First-principles data

Calculations on LaPd4Si2 (P42/mnm) with r2SCAN meta-GGA yield an atomic volume of 17.0 Å³/atom.

With r²SCAN+rVV10, we obtain for monoclinic Hg7Cd24NbTe32 (mercury cadmium niobium telluride) (Cm, #8) an atomic volume of 34.6 Å³/atom.

Calculations on tetragonal BiOS (I4/mmm, #139) with r²SCAN+rVV10 yield an atomic volume of 18.7 Å³/atom.

With r2SCAN meta-GGA, we obtain for monoclinic Fe-Ga-Al compound Fe6Ga2Al (C2/m, #12) an atomic volume of 12.5 Å³/atom.

As measured, SrGaSn (P63/mmc) has a volume of 27.91 Å³/atom (diffraction). With r2SCAN meta-GGA, we obtain for hexagonal Sr-Ga-Sn compound SrGaSn (P63/mmc, #194) an atomic volume of 28.4 Å³/atom.

Calculations on monoclinic Cu2ZnSiSe2S2 (C2, #5) with r2SCAN meta-GGA yield an atomic volume of 19.4 Å³/atom.

With r²SCAN+U, we obtain for orthorhombic BT4 (BaTi4O9) (Pmmn, #59) an atomic volume of 12.5 Å³/atom.

With r2SCAN meta-GGA, we obtain for tetragonal NaSmO2 (sodium samarium oxide) (I41/amd, #141) an atomic volume of 14.7 Å³/atom.

Calculations on Cu12TaNb3Te16 (I-43m) with HSEsol yield an atomic volume of 25.8 Å³/atom.

With r²SCAN+rVV10, we obtain for orthorhombic Ba-Cu compound Ba4Cu (Cmce, #64) an atomic volume of 53.7 Å³/atom.

Calculations on monoclinic In7AlSe20 (indium aluminum selenide) (Cm, #8) with r²SCAN+rVV10 yield an atomic volume of 27.4 Å³/atom.

Calculations on monoclinic Li5As4 (lithium arsenide) (C2/m, #12) with r2SCAN meta-GGA yield an atomic volume of 17.8 Å³/atom.

With r2SCAN meta-GGA, we obtain for tetragonal W-Cr compound W8Cr (I4/mmm, #139) an atomic volume of 15.5 Å³/atom.

Calculations on Ta2Ni3Rh3 (Pmmm) with r2SCAN meta-GGA yield an atomic volume of 13.3 Å³/atom.

With r2SCAN meta-GGA, we obtain for Mg15SnB144N16 (R3m) an atomic volume of 7.9 Å³/atom.

With r²SCAN+rVV10, we obtain for rhombohedral LiTbS2 (lithium terbium sulfide) (R-3m, #166) an atomic volume of 20.3 Å³/atom.

Calculations on tetragonal V5Se4 (vanadium selenide) (I4/m, #87) with GGA-PBEsol yield an atomic volume of 15.3 Å³/atom.

With HSE06 hybrid DFT, we obtain for wurtzite-stannite Ag2ZnSiS4 an atomic volume of 21.1 Å³/atom.

Calculations on tetragonal Y-Ru-Zn compound Y2RuZn4 (P4/nmm, #129) with r2SCAN meta-GGA yield an atomic volume of 18.0 Å³/atom.

In the lab, NiTe (P63/mmc) shows a volume of 18.15 Å³/atom (diffraction). With r²SCAN+rVV10, we obtain for tetragonal nickel monotelluride (NiTe) (P42/m, #84) an atomic volume of 20.9 Å³/atom.

With r2SCAN meta-GGA, we obtain for SrMgPt (Pnma) an atomic volume of 24.0 Å³/atom.

Calculations on orthorhombic La9Ni5O19 (lanthanum nickel oxide) (Pmma, #51) with r2SCAN meta-GGA yield an atomic volume of 13.1 Å³/atom.

Measurements on ZrNi2 (Fd-3m) find a volume of 13.84 Å³/atom (diffraction). Calculations on ZrNi2 (Fd-3m) with r2SCAN meta-GGA yield an atomic volume of 13.8 Å³/atom.

Calculations on HfZr2Ni4Sb4 (P-42m) with r2SCAN meta-GGA yield an atomic volume of 20.1 Å³/atom.